6H-ZnS in P63mc, +2% biaxial strain in the (10-10) plane
functional: vdW-DF
strain energy per atom: 5.675 meV/atom
half-trace of the in-plane stress tensor (compression negative): 2.031 GPa

Hg$_{3}$AuSr$_{4}$ in Pmm2, #25
functional: LDA
average DOS within approximately ±0.2 eV of the Fermi level: 0.814 states/eV per atom

AgZn2AlTe4 in I-42m
functional: HSE06
formation energy from the elements: -0.6 eV per atom

wurtzite CdTe in P63mc
functional: PBEsol
calculated band gap: 0.7 eV
expt.: CdTe (P63mc): band gap 1.47 eV (film, UV-Vis absorption)

Hg$_{2}$MgSe$_{3}$ in Cc, #9
functional: PBEsol
remark: without LO-TO splitting
highest-frequency Γ mode without LO–TO splitting: 280 cm^-1

Al$_{2}$SSe$_{2}$ in Cc, #9
functional: PBEsol
effective mass of electrons: 0.22 m_0

Mo$_{2}$W$_{6}$Ta$_{3}$ in C2/m, #12
functional: PET-OMat-S (machine-learned potential)
average volume per atom: 17 Å^3/atom

half-Heusler NiErSb, (110) in-plane biaxial strain of -1%
functional: HSE12s
calculated band gap: 0.0 eV

GaCuPtSc in F$\bar{4}$3m, #216
functional: r2SCAN
ρ$_{calc}$: 10.08 g/cm3
mean nearest-neighbour (NN) spacing: 2.713 Å
a: 6.266 Å
mean distance between the gallium site and the 8 closest atoms: 2.713 Å

TiPt2Al in P4/mmm, -2% biaxial strain in the (001) plane
functional: rev-vdW-DF2
remark: without LO-TO splitting
highest-frequency Γ mode without LO–TO splitting: 349 cm^-1

YHg2Al2 in I4/mmm
functional: LDA
average volume per atom: 20 Å^3/atom

CdSn3O4 in P4mm, on the lattice of MgSn3O4
functional: LDA
calculated band gap: 0.3 eV

C9H5N in P-1
functional: r2SCAN+D3(BJ)
average volume per atom: 11 Å^3/atom
expt.: volume 11.28 Å³/atom (120 K, diffraction)

La2CoO4 in Cmce
functional: LDA
remark: doubtful: it includes the strain energy of another functional's geometry
formation energy from the elements: -2.9 eV per atom

MoP2 in Cmc21, at 12 GPa
functional: PET-OMat-S (machine-learned potential)
average volume per atom: 14 Å^3/atom

Tl$_{2}$GeSe$_{3}$ in P$\bar{1}$, #2
functional: r2SCAN
longest Ge–X distance (X = first-shell neighbor): 2.419 Å

B-vanadia in C2/c, #15
functional: r2SCAN
mean distance between the vanadium site and the 6 closest atoms: 1.907 Å

Ga$_{5}$NiTaTi in P4/mmm, #123, at the lattice parameters of TiTaNiAl$_{5}$
functional: vdW-DF
net magnetic moment μ: 0.1 μB per atom

stannic sulfide (SnS$_{2}$) in Fd$\bar{3}$m, #227, P = 3 GPa
functional: MN15-L
orientationally averaged effective hole mass (harmonic average): 0.789 m_0

ordered Cd$_{0.75}$Zn$_{0.25}$O in Cmmm, #65
functional: PBEsol
average volume per atom: 12 Å^3/atom

Mn2NiMoO6 in R3, at 2 GPa
functional: SOGGA11
average DOS within approximately ±0.2 eV of the Fermi level: 0.524 states/eV per atom
spin polarisation near the Fermi level: -53.92 %
maximum local spin moment: 3.984 μB

InBiSe$_{3}$ in R3m, #160
functional: r2SCAN+D3(BJ)
orientationally averaged effective hole mass (harmonic average): 0.531 m_0

SnRu$_{6}$Cr in P4/mmm, #123
functional: PET-OMat-S (machine-learned potential)
incompressibility: 234 GPa

AlAu$_{2}$Zr in P6$_{3}$/mmc, #194, (0001) in-plane biaxial strain of -2.4%
functional: LDA
average DOS within approximately ±0.2 eV of the Fermi level: 0.557 states/eV per atom
strain energy per atom: 17.73 meV/atom
half-trace of the in-plane stress tensor (compression negative): -6.536 GPa

AlSc$_{5}$N$_{6}$ in P4/mmm, #123
functional: r2SCAN
formation energy from the elements: -2.0 eV per atom

rhombohedral europium oxide fluoride
functional: PBEsol
a: 3.872 Å
c-axis lattice parameter: 19.18 Å
ρ$_{calc}$: 7.481 g/cm3
mean nearest-neighbour (NN) spacing: 2.345 Å
expt.: a = 3.884, c = 19.34 Å (rhombohedral, hexagonal axes); EuOF (phase not stated): density 7.37 g/cm³

copper(I) dicyanamide (CuC$_{2}$N$_{3}$) in Cmcm, #63, -1% [001] uniaxial strain
functional: HSE06+D3
remark: doubtful
orientationally averaged effective hole mass (harmonic average): 1.009 m_0

corundum-type Ta$_{2}$Mg$_{4}$O$_{9}$, (0001) in-plane biaxial strain of +0.75%
functional: HSE06
ε$_{⊥}$ (normal to the (0001) plane): -0.430 %

ordered Ta$_{0.5}$Nb$_{0.5}$Pt$_{2}$ in P$\bar{3}$m1, #164
functional: HSE06
formation energy from the elements: -0.3 eV per atom

ordered GaTe$_{0.5}$S$_{0.5}$ in P3m1, #156, ordered, space group P3m1, 17% unlike pairs
functional: rev-vdW-DF2
relative energy vs. the P$\bar{3}$m1 ordering with 0% heteroatomic pairs: 0.385 meV/atom

Bi$_{2}$Ag in P$\bar{3}$m1, #164
functional: mBEEF
average DOS within approximately ±0.2 eV of the Fermi level: 0.588 states/eV per atom
mean carrier speed at the Fermi energy: 8.138 10⁵ m/s

SnCd$_{2}$SeTe$_{2}$ in Immm, #71, at the lattice parameters of Pb$_{2}$SnSeTe$_{2}$
functional: r2SCAN
average DOS within approximately ±0.2 eV of the Fermi level: 0.223 states/eV per atom